Simulation summary

B1 O3 Rh1 in P6322, hexagonal by r2SCAN → electronic contribution to the dielectric constant from r2SCAN 7.79
Ti2AlC MAX phase in P63/mmc, hexagonal by PBEsol → resistivity ρ at 300 K 11.3 μΩ-cm [experimental value: resistivity 36 μΩ cm (295 K)]
Ni1 O1 Zr3 in Cmcm, orthorhombic by r2SCAN → atomic volume 16.0 A^3/atom
wolframite-type InVO4 in P2/c by r2SCAN, averaged at 300 K → average hole effective mass 1.65 mₑ
Cr1 Li2 Mo1 O4 in Imma, orthorhombic by r2SCAN+U → largest atomic magnetic moment 2.45 Bohr magnetons, net magnetization 0.00 T, energy gain of the FM state over the most stable alternative spin configuration -151 meV per magnetic atom
PdPtGa4 in P4/mmm by r2SCAN → magnetization M 0.00 μB/atom
Be1 C4 N4 Se4 Zn1 in P21, monoclinic by a fit to the RPA's screening (on r2SCAN's bands) → range-separation parameter of the model dielectric function 1.15 Å⁻¹
Au3 Cl6 Sc1 in R-3, rhombohedral by r2SCAN+rVV10 → calculated band gap 1.78 eV
CrP3 in Pnma by r2SCAN → enthalpy of formation -0.34 eV atom⁻¹
La2 Rh1 Sn4 in Amm2, orthorhombic by r2SCAN → resistivity ρ at 300 K 82.2 μΩ-cm
H5 Hf1 Li1 Mg1 in P3m1, trigonal by PBEsol → resistivity ρ at 300 K 19.8 μΩ-cm
Ba1 Zn5 in P6/mmm, hexagonal by r2SCAN → spectral bandwidth of optical hyperbolicity 0.00 eV, C* 4, L* 85, CIELAB a* -1, b* -4, minimum plasma frequency over polarization directions 5.02 eV
LaVO4 in P21/c by r2SCAN → shear modulus 43 GPa, E 112 GPa
CdP4 (cadmium tetraphosphide) in P21/c, monoclinic by r2SCAN → electronic contribution to the dielectric constant from r2SCAN 11.29
Ge1 S1 Y1 in P4/nmm, tetragonal by r2SCAN+rVV10, from the optical spectrum → plasma frequency of the conduction electrons 5.62 eV
Cs1 P2 Rh2 in I4/mmm, tetragonal by r2SCAN → spectral bandwidth of optical hyperbolicity 0.31 eV, C* 9, L* 65, CIELAB a* -3, b* -9, minimum plasma frequency over polarization directions 1.12 eV